Computed values

When La3FeO6 [Cmc21, No. 36] is calculated with r2SCAN+U, the G is 47 GPa and the Young modulus is 125 GPa.
We ran r²SCAN on MnCo5Ga2 [I4/mmm] and found that its calculated density is 8.74 g cm⁻³, its ΔE vs. competing phases is 28 meV/atom, its energy of cohesion is 4.21 eV atom⁻¹ and its electronic density of states at the Fermi level N(E_F) is 0.27 per eV per atom.
We ran AFQMC on cohesion (against r2SCAN+rVV10) on Li2CaI4 [C2/m] and found that its AFQMC correction to E_coh is 0.00 eV atom⁻¹.
We ran r²SCAN on CaCu2Se2 [P-3m1, No. 164] and found that its ΔH_f is -0.97 eV atom⁻¹.
We ran AFQMC on cohesion (with the RPA's size correction) on LiNbO3-type ZnSnO3 and found that its AFQMC cohesive energy is 4.42 eV atom⁻¹ and its correlation share of E_coh is 44 %.
We ran G0W0@r2SCAN, before the exciton on InGeSe3 [R-3] and found that its computed fundamental gap from G0W0 without electron–hole interaction is 1.59 eV.
When Mn5Ge3 [P63/mcm, No. 193] is calculated with r²SCAN, the G is 62 GPa and the Young modulus is 155 GPa.
We ran r2SCAN+U on FeO [C2/c] and found that its V/N is 10.3 Å^3/atom. When FeO (R-3m) is measured, the volume is 10.04 Å³/atom (12 K, diffraction).
We ran r²SCAN on the (210) BaTcO3 surface [Pm-3m, No. 221] and found that its specific surface energy is 1.55 J/m^2.
When Mg3SiO4F2 [Pnma] is calculated with r2SCAN+rVV10, the calculated density is 3.23 g cm⁻³, the ΔE vs. competing phases is -5 meV/atom and the energy of cohesion is 5.71 eV atom⁻¹. Experimentally, Mg3SiO4F2 (Pnma) has a density of 3.194 g/cm³ (fluor-norbergite, X-ray density).
We ran HSE06, with r2SCAN's spin-orbit correction on TlSe-type TlInTe2 and found that its computed bandgap of the PV cell absorber is 0.85 eV. When it is measured, the band gap is 0.86 eV (indirect).
When Mg7Pt2Au2 [Imm2] is calculated with r²SCAN, the G is 30 GPa and the Young modulus is 80 GPa.
When Ac2Co2O3Se2 [I4/mmm, No. 139] is calculated with the RPA on the spins' coupling (on r2SCAN+U's orbitals), the RPA ferromagnetic stabilization energy is -43 meV per magnetic atom.
We ran PBEsol+DMFT at 600 K on SrFe2(P2O7)2 [P-1, No. 2] and found that its share of the density of states projected onto magnetic ions at the poorer edge of that gap is 49 %.
When Ag4(SO4)Te [P213] is calculated with HSE06, the computed direct gap E_g^dir is 1.89 eV.
We ran r²SCAN on TcCo4Sn6 [I-42m, No. 121] and found that its maximum atomic magnetic moment μ_max is 2.70 μB, its magnetic polarization J is 0.00 T, its unsigned degree of spin polarisation at E_F is 0.00 % and its energy change from FM to the most stable non-FM ordering is -12.1 meV per magnetic atom.